DFT results

| formula | space group | system | observed | theory | remark | result |
|---|---|---|---|---|---|---|
| MoIr | P4/mmm | cell parameters taken from VIr | unstrained MoIr (Pmma): band gap 0 eV (a metal, no gap) | HSE06 | - | theoretical energy gap 0.00 eV |
| L12 Ni₃Sn | - | - | Ni3Sn (P63/mmc): resistivity 6.5 μΩ cm (single crystal, 300 K, resistivity with current along c) | r2SCAN | doubtful | electrical resistivity at 300 K 36.2 uOhm cm |
| SrIr₂O₆ | P-31m | +5.4% [11-20]/[1-100] shear strain | - | PBEsol | doubtful | net magnetization 0.00 μB/atom |
| TiAg5 | P4/mmm | - | - | HSE06 | doubtful: a missing or small moment may come from starting with too little spin, or none | lowest zone-center optical phonon frequency (negative if imaginary) 54.00 cm-1 |
| chalcopyrite CdGeAs₂ | I-42d | - | highest zone-centre phonon 273.7 cm⁻¹ (room-temperature micro-Raman) | LDA | without LO-TO splitting | top zone-centre optical mode 264 cm-1 |
| Cd₂Ni₃Si | R-3m | - | - | PET-OMat-S (machine-learned potential) | - | volume per atom 13.9 Å^3/atom |
| AgCuPS₄ | I-4 | under biaxial strain of -3% in the (001) plane | - | LDA | - | average DOS within approximately ±0.2 eV of the Fermi level 0.864 states/eV per atom; elastic strain energy 2.044 meV atom⁻¹; mean in-plane stress σ∥ (positive = tensile) -0.207 GPa |
| CuInAl3GaO8 | R3m | - | - | M06 | - | theoretical smallest direct gap 2.186 eV |
| InGeS₃ | C2/m | - | - | HISS | - | theoretical smallest direct gap 2.111 eV |
| NbMoN | P4/nmm | - | - | AM05 | - | average DOS within approximately ±0.2 eV of the Fermi level 0.301 states/eV per atom |
| hexagonal La2O3 | P-3m1 | +1.5% uniaxial strain along [1-100] | La2O3 (C-form, Ia-3): optical gap 5.6 eV (film, onset of strong absorption, UV absorption edge) | r2SCAN+SOC | - | theoretical smallest direct gap 4.340 eV |
| Sc₂S₃ | C2/c | - | - | PBEsol | - | lowest zone-center optical phonon frequency (negative if imaginary) 108.3 cm-1; orientation-averaged phonon thermal conductivity at 300 K 5.614 W/(m·K); average lattice thermal conductivity of the isotopically pure crystal at 300 K 5.634 W/(m·K) |
| NiAs-type ScTe | P63/mmc | -1% uniaxial strain along [1-100] | - | LDA | without LO-TO splitting | top zone-centre optical mode 240 cm-1 |
| Ti₂Au₂NiCuZn₂ | P-4m2 | - | - | LDA | doubtful: it includes the strain energy of another functional's geometry | formation energy -0.31 eV/atom |
| ZrRuPdGa | F-43m | - | - | PBEsol | - | density 9.814 g/cm^3; mean distance to the closest neighbouring atom 2.725 Å; lattice parameter a 6.294 Å; avg. NN distance at the Pd site (8 neighbors) 2.725 Å |
| 10H-SiC | P3m1 | uniaxial strain ∥ [0001]: -0.5% | unstrained SiC (4H, P63mc): density 3.16 g/cm³; unstrained SiC (α-SiC X, hexagonal, P3m1): a = 3.079, c = 25.184 Å | r2SCAN | - | lattice parameter a 3.079 Å; c-axis length 25.06 Å; density 3.236 g/cm^3; mean distance to the closest neighbouring atom 1.882 Å; shortest Si–X distance (X in the first shell) 1.881 Å; first-shell Si bond distance (max.) 1.887 Å |
| MgCd₃S₄ | I-42m | - | - | AM05 | - | frequency of the highest optical mode at Γ in the computed cell 339.4 cm-1 |
| AgBiF₄ | I4₁/amd | under biaxial strain of +0.8% in the (001) plane | - | r2SCAN+SOC | - | volume per atom 15.3 Å^3/atom |
| AgInSTe | I2₁2₁2₁ | - | - | GW (G0W0@PBEsol) | - | theoretical energy gap 0.76 eV |
| Al2CS | I-42d | - | - | GW (G0W0@HSE06) | - | theoretical energy gap 2.82 eV |
| Ti2N | P63/mmc | - | - | HSE06 | without LO-TO splitting | top zone-centre optical mode 479 cm-1 |
| AlTe | R-3m | - | - | LDA | - | theoretical energy gap 0.65 eV |
| RhCu2 | C2/m | - | - | PET-OMat-S (machine-learned potential) | - | formation energy 0.08 eV/atom |
| HfZrPtS₆ | Cm | cell parameters taken from HfZrPtSe₆ | - | HSE06 | - | theoretical energy gap 2.00 eV |
| wakefieldite (YVO₄) | - | +1.5% [001]/[100] shear strain | unstrained YVO4 (I41/amd): highest zone-centre phonon 892 cm⁻¹ (Raman scattering) | HSE06 | without LO-TO splitting | top zone-centre optical mode 939 cm-1 |
| Y₃AgZn₂ | P4/mmm | - | - | MACE-MPA-0 (machine-learned potential) | - | arithmetic mean of the Voigt and Reuss shear moduli 32.13 GPa; Hill Young's modulus EH 81.70 GPa; single-crystal elastic constant C11 90.58 GPa; single-crystal elastic constant C12 44.69 GPa; single-crystal elastic constant C13 44.27 GPa; single-crystal elastic constant C33 88.41 GPa |
| GeRu2O6 | P-31m | - | - | r2SCAN | - | density 6.989 g/cm^3; mean distance to the closest neighbouring atom 1.909 Å; lattice parameter a 4.784 Å; c-axis length 4.445 Å; avg. NN distance at the Ge site (6 neighbors) 1.887 Å |
| V₂Co₃ | I4/mmm | at a pressure of 16 GPa | - | SevenNet-l3i5 (machine-learned potential) | - | volume per atom 10.8 Å^3/atom |
| zinc-blende HgTe | - | at a pressure of 1 GPa | HgTe (F-43m) at ambient pressure: volume 33.50 Å³/atom (diffraction) | r2SCAN | - | volume per atom 34.7 Å^3/atom |
| Ag₂SrGeCl₆ | R3 | - | - | r2SCAN | - | ε(0) 16.5 |
| Hf₃Ge₃N₈ | R-3m | +3% biaxial (11-20) strain at constant perpendicular cell length | - | SevenNet-0 (machine-learned potential) | - | elastic strain energy 32.08 meV atom⁻¹; mean in-plane stress σ∥ (positive = tensile) 13.39 GPa |
| FePt₅ | Cmmm | - | - | SOGGA | - | net magnetization 0.75 μB/atom |